First-principles data

Li4NF (I4_1/a); PBEsol+D3; E_f: -1.41 eV/atom
GaAl2As3 (C2/m), neutral As-on-Al antisite, 30-atom cell, from the pure elements; PET-MAD-S 1.6 (machine-learned potential); formation enthalpy: 0.82 eV
WAs2 (C2/m), (100) surface, 16.0 Å film; r2SCAN; vacuum work function: 4.73 eV
ScAlO3 (scandium aluminate) (R3c); PBE; hole effective mass mh* harmonically averaged over directions: 1.114 m_e; VRH shear modulus G: 98.05 GPa; E_VRH: 248.7 GPa; elastic tensor component C11: 362.1 GPa; elastic tensor component C12: 163.5 GPa; vs observed: ScAlO3 (perovskite, Pnma): shear modulus = 140 GPa (isotropic aggregate value)
EuIn2Bi2 (P-3m1); PET-OMat-S (machine-learned potential); elastic tensor component C44: 13.91 GPa
InAlGa2P4(010) (Cm), t_film = 5.9 Å; HSE06@PBE; calculated band gap Eg: 1.83 eV
ordered Sb2S1.5Se1.5 (Pm); HSE06+D3(BJ); calculated band gap Eg: 1.39 eV; vs observed: Sb2S1.5Se1.5 (alloy, Pnma): band gap = 1.33 eV (nanostructure, optical absorption)
CrSi2-type tantalum digermanide(0001), t_film = 6.7 Å; PET-OMat-S (machine-learned potential); E_surf: 1.51 J/m2
α-lead(II) fluoride(001) (Pnma), t_film = 7.8 Å; AM05; ionization potential: 6.40 eV
ordered Mg0.2Hg0.8Te(100) (I-4m2), t_film = 6.9 Å; PET-MAD-S 1.6 (machine-learned potential); E_surf: 0.25 J/m2
zinc-blende GaAs (F-43m); GFN1-xTB (tight binding); bulk modulus B: 57 GPa; vs observed: bulk modulus = 75.5 GPa (zincblende, 300 K)
CoNiAl2 (Pmc2_1); EAM (force field) (remark: doubtful: it relaxed to a cell whose proportions differ from the given one's by over 8%); cell volume per atom: 11.6 Å³ per atom
ZrPtS2Se2, iodine substitutional on sulfur (I_S) (next to 1 Pt and 2 Zr) in a sheet, dopant: I, 12.5%; HSEsol (remark: doubtful); ionization potential: 6.02 eV
SrSbBr(100) (Fdd2), t_film = 6.2 Å; rSCAN (remark: doubtful: the cells may differ in a second way, such as a distortion that only some of them made, so their differences needn't come from the stated change); calculated lowest direct bandgap: 0.529 eV
SiH (P-3m1), sheet, 2 layers; rev-vdW-DF2; ionization potential: 5.32 eV
Pb6SeTe5 (P-1), arsenic substitutional on tellurium (As_Te) (site 2 of 3), 1/10 substitution; PBE; lattice parameter a: 4.546 Å; lattice constant b: 7.865 Å; c: 12.13 Å; ⟨d⟩ from the doped site to its 6 NNs: 3.051 Å; relative change in volume per atom: -2.354 %